PbS2Sn (R3m)
functional: M05-2X
calculated widest gap near the Fermi level: 2.860 eV
calculated gap between filled and empty levels: 2.860 eV
experiment: PbS2Sn (Pnma): optical gap = 1.05 eV

CuSiY(11-20) (P-6m2), 4.1 Å slab
functional: HSE06
remark: doubtful: it includes the strain energy of another functional's geometry
surface energy: 1.49 J/m²

KBaSb (P31m), neutral K vacancy, 27-atom cell
functional: DD-r²SCANH
calculated widest gap near the Fermi level: 1.114 eV
largest spin moment on one atom: 0.169 μB

Ge3Sc5 (P63/mcm)
functional: vdW-DF3-opt1
density of states within about 0.4 eV of the Fermi level: 0.683 states/eV per atom

Sc4Ni2GaGe4 (C2/m), (110) surface, 3.8 Å film
functional: PBEsol
work function: 3.69 eV

AgRhSr4 (C2/c)
functional: PBEsol
volume: 33.6 Å³ per atom

hcp Co (P63/mmc)
functional: LDA
net moment: 1.53 μB per atom
experiment: saturation moment per atom = 1.72 μB (single crystal, Magnetization curves down to 2.4 K)

BaIn2Y (P4/mmm), neutral yttrium antisite on the indium site, vs. pure elements, 32 atoms/cell
functional: rev-vdW-DF2
remark: doubtful: it includes the strain energy of another functional's geometry
defect formation energy: 1.47 eV

AsGa2In2Sb3 (Amm2), neutral arsenic antisite on the antimony site (site 1 of 2), 32-atom supercell
functional: r2SCAN
calculated gap between filled and empty levels: 0.000 eV

BaRuIn3 (R-3m), Pt substituting for Ru, 1 in 7
functional: HSE06
density of states within about 0.4 eV of the Fermi level: 0.445 states/eV per atom

Mg2NiSi (P63/mmc), (11-20) surface, 4.1 Å film
functional: MS-PBEl
remark: doubtful: it includes the strain energy of another functional's geometry
surface energy: 1.08 J/m²

CuAu-ordered copper indium sulfide, silicon dopant on an indium site, substitution level 1/8
functional: HSE06
calculated widest gap near the Fermi level: 1.115 eV
calculated gap between filled and empty levels: 0.000 eV
experiment: undoped CuInS2 (I-42d): band gap = 1.5 eV (optical absorption and thermoreflectance)

Al7Cu (P4/mmm), cobalt dopant on a copper site, substitution level 1/4
functional: r2SCAN
density of states within about 0.4 eV of the Fermi level: 0.357 states/eV per atom

AlC2Mn4Sn(11-20) (P-6m2), 4.4 Å slab
functional: PBEsol+DMFT
remark: not the ground state
calculated band gap: 0.00 eV

As4Ga4InSb (Cm)
functional: PET-OMat-S (machine-learned potential)
shear modulus (Hill average): 32.24 GPa
Young's modulus (Hill average): 80.50 GPa
Poisson's ratio (Hill average): 0.248
Vickers hardness (empirical estimate): 4.868 GPa
longitudinal speed of sound in a polycrystal: 4.311 km/s
transverse speed of sound in a polycrystal: 2.494 km/s

CTaTi3 (C2/m), phosphorus dopant on a carbon site, substitution level 1/6
functional: PBEsol
substitution energy: 0.32 eV

Zn2SnSe2S2 (P2)
functional: revTPSS
onset of strong absorption (10 per μm): 2.295 eV
reflectance at 589 nm: 26.54 %
refractive index at 589 nm: 3.082
extinction coefficient at 589 nm: 0.344
refractive index at 193 nm: 2.249
extinction coefficient at 193 nm: 2.060

Mo3Rh5 (Amm2)
functional: r2SCAN
lattice constant a: 4.371 Å
lattice constant b: 5.453 Å
lattice constant c: 9.560 Å

OZr2 (P-31m), neutral vacancy on the oxygen sublattice (site 2 of 2), 27-atom supercell
functional: r²SCAN+SOC
remark: doubtful: the average over energy may be far from the value at the Fermi level itself, and can even change the other way
density of states within about 0.4 eV of the Fermi level: 0.469 states/eV per atom

LaPt8Sr3 (Cm)
functional: r2SCAN
density of states within about 0.4 eV of the Fermi level: 0.565 states/eV per atom

HfO6RaSnSr (F-43m), cesium dopant on a radium site, substitution level 1/4
functional: r2SCAN
substitution energy: 5.30 eV

MoNb3Ru2(010) (Cmmm), 13.4 Å slab
functional: PBEsol
surface energy: 2.41 J/m²

La2MgMnO6(11-20) (R-3), 8.2 Å slab
functional: HISS
ionization potential: 7.51 eV

AlCr3Hf2 (R-3m), neutral vacancy on the aluminum sublattice, vs. pure elements, 24 atoms/cell
functional: SCAN
remark: doubtful: it includes the strain energy of another functional's geometry
defect formation energy: 3.93 eV